Computed values

Q: What does hybrid DFT (HSE06) give for a substitutional mercury impurity at the zinc site (HgZn) in B1 Br2 O3 Rb1 Zn2 (R32) (substitution level 1/8)?
A: The calculated largest spacing between adjacent energy levels near the Fermi level is 4.621 eV and the calculated HOMO-LUMO gap is 4.621 eV.
When undoped B1 Br2 O3 Rb1 Zn2 (R32) is measured, the optical gap is 5.79 eV (UV absorption edge).

Q: What does DFT-PBEsol give for a neutral S vacancy in Rb4SSe (R-3m) (24-atom cell)?
A: The calculated largest spacing between adjacent energy levels near the Fermi level is 1.268 eV and the calculated HOMO-LUMO gap is 0.503 eV.

Q: What does HSE12 give for a substitutional sulfur impurity at the oxygen site (SO) (next to 2 Ta) in pyrochlore calcium pyrotantalate (substitution level 1/28)?
A: The calculated largest spacing between adjacent energy levels near the Fermi level is 3.673 eV and the calculated HOMO-LUMO gap is 3.673 eV.

Task: estimate the HSE06+D3(BJ) result for Al2 Br8 Ti1 (C2/c) (remark: doubtful).
Answer: calculated largest spacing between adjacent energy levels near the Fermi level 2.850 eV

Q: What does rev-vdW-DF2 give for Bi substituting for Si (site 1 of 3) in open-framework Si (Si24) (Cmcm) (1 in 60)?
A: The calculated largest spacing between adjacent energy levels near the Fermi level is 0.285 eV and the calculated HOMO-LUMO gap is 0.000 eV.
In the lab, undoped Si (Si24, Cmcm) shows a band gap of 1.35 eV (quasi-direct).

Task: estimate the TASK result for a neutral Ga vacancy (site 3 of 8) in Ga8P7As (Cm) (32-atom cell).
Answer: calculated largest spacing between adjacent energy levels near the Fermi level 2.051 eV and calculated HOMO-LUMO gap 0.000 eV

Q: What does hybrid DFT (HSE06) give for a substitutional antimony impurity at the germanium site (SbGe) (site 2 of 2) in Ge3 In2 Mg3 N8 (P-4) (substitution level 1/6)?
A: The calculated largest spacing between adjacent energy levels near the Fermi level is 1.879 eV and the calculated HOMO-LUMO gap is 0.000 eV.

Q: What does hybrid DFT (HSE06) give for a substitutional niobium impurity at the tantalum site (Nb_Ta) in trirutile Ta2VO6 (substitution level 1/8) (remark: not the ground state)?
A: The calculated largest spacing between adjacent energy levels near the Fermi level is 1.326 eV, the calculated HOMO-LUMO gap is 1.326 eV, the net μ_spin per cell is 12 μ_B and the largest single-site spin moment (m_max) is 2.340 μ_B.

Q: What does hybrid DFT (HSE06) give for a substitutional tellurium impurity at the sulfur site (TeS) (next to 5 Ag) in Ag5 Ba2 La1 S6 (C2/m) (substitution level 1/12)?
A: The calculated largest spacing between adjacent energy levels near the Fermi level is 2.076 eV and the calculated HOMO-LUMO gap is 2.076 eV.

Q: What does hybrid DFT (HSE06) give for Cs2TeI6 (cesium tellurium iodide) (Fm-3m)?
A: The calculated largest spacing between adjacent energy levels near the Fermi level is 2.031 eV and the calculated HOMO-LUMO gap is 2.031 eV.
Measurements on Cs2TeI6 (Fm-3m) find an optical gap of 1.59 eV (approximate, UV-visible diffuse reflectance).

Task: estimate the optPBE-vdW result for a substitutional tellurium impurity at the chlorine site (TeCl) (2-fold site) in Br1 Cl2 O1 Ta1 (C2/m) (substitution level 1/12).
Answer: calculated largest spacing between adjacent energy levels near the Fermi level 0.891 eV and calculated HOMO-LUMO gap 0.891 eV

Q: What does DFT-PBEsol give for an atomically thin sheet of In4 S2 Se3 Te1?
A: The calculated largest spacing between adjacent energy levels near the Fermi level is 0.234 eV and the calculated HOMO-LUMO gap is 0.234 eV.